Sr2Ag2AsPb (P-6m2) by DFT (PBEsol) → formation energy from the elements -0.54 eV atom⁻¹
Na2TaNbO6 (No. 83) by DFT (PBEsol) → formation energy from the elements -2.66 eV atom⁻¹
Al3P2As (No. 156) by DFT-LDA → formation energy from the elements -0.55 eV atom⁻¹
AgCo (No. 166) by r2SCAN meta-GGA (remark: doubtful: it includes the strain energy of another functional's geometry) → formation energy from the elements 0.42 eV atom⁻¹
HfNbO4 (No. 166) by DFT (PBE) (remark: doubtful: it includes the strain energy of another functional's geometry) → formation energy from the elements -2.89 eV atom⁻¹
pseudobrookite magnesium dititanate by LAK → formation energy from the elements -3.35 eV atom⁻¹ [experimental value: formation enthalpy = -2509 kJ/mol (298 K, NIST-JANAF thermochemical tables)]
Tm2FeGe3 (No. 62) by DFT (PBE) → formation energy from the elements -0.60 eV atom⁻¹
indium monoselenide (No. 194) by DFT (PBE) → formation energy from the elements -0.41 eV atom⁻¹ [experimental value: InSe (rhombohedral, R3m): formation enthalpy = -118 kJ/mol (298 K)]
RuCoNiSi6 (Imm2) by LAK (remark: doubtful: it includes the strain energy of another functional's geometry) → formation energy from the elements -0.21 eV atom⁻¹
SiPb (No. 119) by DFT (PBE) (remark: doubtful: it includes the strain energy of another functional's geometry) → formation energy from the elements 0.58 eV atom⁻¹
Pb3ZrTi2Se9 (P-3m1) by MACE-MPA-0 (machine-learned potential) → formation energy from the elements -0.69 eV atom⁻¹
FePtNi2 (No. 47) by WC (remark: doubtful: it includes the strain energy of another functional's geometry) → formation energy from the elements -0.08 eV atom⁻¹
Y2CoTiO6 (No. 225) by r2SCAN meta-GGA (remark: doubtful: it includes the strain energy of another functional's geometry) → formation energy from the elements -2.88 eV atom⁻¹
TiSn3S8 (No. 6) by PBE+D3(BJ) → formation energy from the elements -0.70 eV atom⁻¹
Nb3AsP2 (No. 8) by PET-MAD-S 1.6 (machine-learned potential) → formation energy from the elements -1.00 eV atom⁻¹
CuZnSe2 (No. 26) by DFT (PBE) → formation energy from the elements -0.37 eV atom⁻¹